{"formula": "MgZn4O5", "sg": "P3m1", "xc": "HSE06@PBE", "computed smallest valence-to-conduction band gap at the same k-point [eV]": 2.769, "measured": "Zn0.8Mg0.2O (alloy, Fm-3m): smallest direct gap 4.73 eV (film, abstract says band gap)"}
{"formula": "Co-Ru compound CoRu", "sg": "R-3m", "xc": "r2SCAN", "remark": "not the ground state; doubtful", "net magnetization [μ_B/atom]": 1.1}
{"formula": "indium niobium oxide InNbO4", "sg": "Cmmm", "xc": "PBEsol0", "computed bandgap energy [eV]": 4.3}
{"formula": "hafnium niobium nitride Hf3Nb5N8", "sg": "Fmm2", "xc": "PBEsol", "formation enthalpy [eV per atom]": -1.6}
{"formula": "cesium scandium thallium chloride Cs2ScTlCl6", "sg": "Fm-3m", "case": "+1.6% (001) biaxial strain", "xc": "PBEsol", "electron effective mass [m_0]": 1.60}
{"formula": "lead ruthenium oxide PbRuO3", "sg": "Imma", "xc": "PBE", "DOS near EF (about ±0.4 eV) [states/eV per atom]": 0.582, "spin polarization near the Fermi level [%]": -27.95, "max. atomic spin moment ms [μB]": 0.888}
{"formula": "GeSi5C6", "sg": "P3m1", "case": "lattice fixed to that of SnSi5C6", "xc": "PET-OMAD-S+D3(BJ) (machine-learned potential)", "bulk modulus B0 [GPa]": 170}
{"formula": "potassium rhenium iodide K2ReI6", "sg": "Fm-3m", "xc": "r2SCAN", "remark": "not the ground state", "net magnetization [μ_B/atom]": 0.3}
{"formula": "ruthenium cobalt silicide RuCo2Si6", "sg": "I4/mmm", "xc": "PBEsol", "length of lattice vector a [Å]": 3.753, "c [Å]": 17.00, "calculated density [g/cm3]": 5.374, "average nearest-neighbor distance ⟨dNN⟩ [Å]": 2.316}
{"formula": "strontium zirconium lead oxide Sr2ZrPbO6", "sg": "P4mm", "xc": "PBE", "computed bandgap energy [eV]": 0.7}
{"formula": "scandium gallium nitride Sc2GaN3", "sg": "P-3m1", "xc": "HSE06", "computed bandgap energy [eV]": 1.9}
{"formula": "Pt", "sg": "Fm-3m", "xc": "GFN1-xTB (tight binding)", "volume [Å3/atom]": 17, "measured": "volume 15.08 Å³/atom (diffraction)"}
{"formula": "SnSiGe2", "sg": "P3m1", "case": "+2.4% uniaxial strain along [1-100]", "xc": "PBE", "length of lattice vector a [Å]": 4.240, "c [Å]": 13.68, "calculated density [g/cm3]": 4.626, "average nearest-neighbor distance ⟨dNN⟩ [Å]": 2.509, "minimum distance from Ge to its nearest neighbors [Å]": 2.440, "largest Ge–ligand distance in the first coordination shell [Å]": 2.685}
{"formula": "ZnGdPO", "sg": "R-3m", "case": "+1% axial strain along [1-100] at fixed cross-section", "xc": "PBE", "max. atomic spin moment ms [μB]": 6.877}
{"formula": "15R-ZnS", "case": "-0.5% [1-100] uniaxial strain", "xc": "PBE+D3(BJ)", "strain energy [meV atom⁻¹]": 0.110, "uniaxial stress (+ tensile, − compressive) [GPa]": -0.451}
{"formula": "Fe2PI", "sg": "P-6m2", "xc": "SCAN", "net magnetization [μ_B/atom]": 1.3}
{"formula": "potassium manganese sulfide KMnS2", "sg": "C2/c", "case": "+1.6% axial strain along [100] at fixed cross-section", "xc": "PBE", "max. atomic spin moment ms [μB]": 1.716, "strain energy [meV atom⁻¹]": 0.449, "uniaxial stress (+ tensile, − compressive) [GPa]": 0.487}
{"formula": "AgPtMnF6", "sg": "Cc", "xc": "PBE+U", "max. atomic spin moment ms [μB]": 4.620}
{"formula": "Zr2Ba2N3F3", "sg": "P-4m2", "xc": "PBEsol", "hole effective mass (harmonic mean over directions) [m_0]": 0.995}
{"formula": "Ru-Fe compound RuFe", "sg": "R-3m", "xc": "PBE", "remark": "not the ground state", "calculated density [g/cm3]": 10.20, "average nearest-neighbor distance ⟨dNN⟩ [Å]": 2.609, "length of lattice vector a [Å]": 2.639, "c [Å]": 12.70, "shortest Ru–X distance (X any atom) [Å]": 2.609}
{"formula": "magnesium zinc oxide MgZnO2", "sg": "Ima2", "xc": "rigid-ion Morse (force field)", "energy relative to the Cmmm ordering [meV atom⁻¹]": 0.644}
{"formula": "Al3Sb2Bi", "sg": "I-4m2", "xc": "PBE", "remark": "doubtful", "⟨ε∞⟩": 16.21}
{"formula": "AlSb", "sg": "F-43m", "case": "-0.8% uniaxial strain along [110]", "xc": "PBEsol", "calculated density [g/cm3]": 4.249, "average nearest-neighbor distance ⟨dNN⟩ [Å]": 2.660, "minimum distance from Al to its nearest neighbors [Å]": 2.660, "largest Al–ligand distance in the first coordination shell [Å]": 2.665, "mean transverse strain ε_trans [%]": 0.207, "measured": "unstrained AlSb (zincblende, F-43m): density 4.22 g/cm³"}
{"formula": "ScBN2", "sg": "P3m1", "xc": "LDA", "computed bandgap energy [eV]": 1.8}
{"formula": "iron cobalt gallium carbide Fe3Co3Ga2C", "sg": "P4mm", "case": "-0.5% (001) biaxial strain", "xc": "PBE", "volume [Å3/atom]": 11}
{"formula": "Zr2CN", "sg": "P4/mmm", "case": "(100) in-plane biaxial strain of +3%, no out-of-plane cell relaxation", "xc": "PBEsol", "DOS near EF (about ±0.2 eV) [states/eV per atom]": 0.267, "mean carrier speed at the Fermi energy [10⁵ m/s]": 7.732, "strain energy [meV atom⁻¹]": 39.85, "direction-averaged in-plane stress σip (positive for tension) [GPa]": 16.26}
{"formula": "Pt-Cu-Al compound PtCuAl3", "sg": "I4mm", "xc": "LDA", "remark": "doubtful: it includes the strain energy of another functional's geometry", "formation enthalpy [eV per atom]": -0.4}
{"formula": "AlB2-type HfB2", "sg": "P6/mmm", "xc": "PBE", "elastic stiffness coefficient c33 [GPa]": 451.8, "elastic stiffness coefficient c44 [GPa]": 262.8, "Poisson's ratio (Hill)": 0.136, "longitudinal wave speed cL in a polycrystal [km/s]": 7.204, "transverse elastic wave velocity in the polycrystal [km/s]": 4.675, "elastic Debye temperature θD [K]": 710.0, "measured": "Poisson's ratio 0.12 (298 K), Debye temperature 499 K (calorimetric, low temperature, acoustic modes only convention, low-temperature heat capacity)"}
{"formula": "Ti2Si2N4SO", "sg": "Cm", "case": "-0.5% (001) biaxial strain", "xc": "PBE", "length of lattice vector a [Å]": 5.309, "unit-cell edge length b [Å]": 9.806, "c [Å]": 5.196, "calculated density [g/cm3]": 3.186, "average nearest-neighbor distance ⟨dNN⟩ [Å]": 1.793, "minimum distance from Ti to its nearest neighbors [Å]": 1.866}
{"formula": "Si2GeO6", "sg": "C222", "xc": "PBE+D3(BJ)", "computed bandgap energy [eV]": 4.5}
{"formula": "half-Heusler PtScSb", "xc": "HSE06", "computed smallest valence-to-conduction band gap at the same k-point [eV]": 1.495}
{"formula": "GaPN2O", "sg": "Cm", "case": "(001) in-plane biaxial strain of +3%, no out-of-plane cell relaxation", "xc": "PBEsol", "strain energy [meV atom⁻¹]": 21.25, "direction-averaged in-plane stress σip (positive for tension) [GPa]": 9.309}